Calculated properties

With HSE06@PBE, we obtain for ferroelectric orthorhombic hafnia (ε_[010] = -0.8%, uniaxial) a computed minimum direct band gap of 6.554 eV. Experiment gives unstrained HfO2 (phase not stated) a smallest direct gap of 5.9 eV.

Calculations on cubic cadmium telluride (ε_[001] = -1%, uniaxial) with HSE06 hybrid DFT yield a computed minimum direct band gap of 1.141 eV. In experiments on unstrained CdTe (F-43m), the band gap is 1.44 eV.

With DFT (PBE), we obtain for ScSn₂BiO₆ (Imm2, #44) (under biaxial strain of -4.5% in the (001) plane, other dimensions fixed) a computed minimum direct band gap of 1.185 eV.

Calculations on GeSi₂N₄ (Pm, #6) ((100) plane strained biaxially by +1%) with vdW-DF2 yield a computed minimum direct band gap of 3.716 eV.

With GW (G₀W₀@PBE), we obtain for 2H-tin(IV) sulfide a computed minimum direct band gap of 2.585 eV. In the lab, it shows a smallest direct gap of 2.88 eV (optical measurement).

With HSE06@PBE, we obtain for Mg₃ZnO₄ (Cmmm, #65) (ε_[100] = +0.5%, uniaxial) a computed minimum direct band gap of 5.040 eV.

Calculations on ZrMoO₅ (I4mm, #107) (under an applied pressure of 5 GPa) with HSEsol yield a computed minimum direct band gap of 2.206 eV.

With HSE06@PBE, we obtain for ZnSnO₂ (P4mm, #99) (under an applied pressure of 1 GPa) a computed minimum direct band gap of 2.276 eV.

With HSE06@PBE, we obtain for a two-dimensional (2D) nanosheet of zirconium(IV) sulfide a computed minimum direct band gap of 2.895 eV.

Calculations on zinc indium selenide (Aem2, #39) ((001) plane strained biaxially by +1.2%) with SCAN yield a computed minimum direct band gap of 1.295 eV. As measured, unstrained ZnIn2Se4 (alloy, I-42m) has a smallest direct gap of 1.82 eV.

With DFT (PBE), we obtain for a two-dimensional (2D) nanosheet of ScSbSe₃ a computed minimum direct band gap of 1.456 eV.

With HSE06 hybrid DFT, we obtain for a two-dimensional (2D) nanosheet of MoWS₄ (strained +1.5% along both in-plane axes) a computed minimum direct band gap of 2.186 eV.